Calculated properties

Q: What does MACE-MPA-0 (machine-learned potential) give for trigonal ordered Sn<sub>0.5</sub>Ge<sub>0.25</sub>Si<sub>0.25</sub>O<sub>2</sub> in P3m1?
A: The formation energy is -1.7 eV/atom.

Task: estimate the SevenNet-l3i5+D3(BJ) (machine-learned potential) result for triclinic ordered ZnSn<sub>0.25</sub>Ge<sub>0.25</sub>Si<sub>0.5</sub>N<sub>2</sub> in P1 (-2% strain applied along the [100] axis).
Answer: energy relative to the unstrained cell 4.075 meV/atom and uniaxial stress, positive in tension -5.648 GPa

Experimentally, unstrained K2CO3 (P21/c) has a volume of 15.71 Å³/atom (diffraction).
Task: estimate the SevenNet-0 (machine-learned potential) result for beta-K2CO3 in C2/c (+1% uniaxial strain along [010]).
Answer: volume 16 Å³/atom

In experiments on Ni0.75Pd0.25 (alloy, Fm-3m), the saturation moment per atom is 0.59 μB.
Q: What does PBE give for orthorhombic Ni<sub>3</sub>Pd in Pmm2?
A: The magnetic moment is 0.6 μB/atom.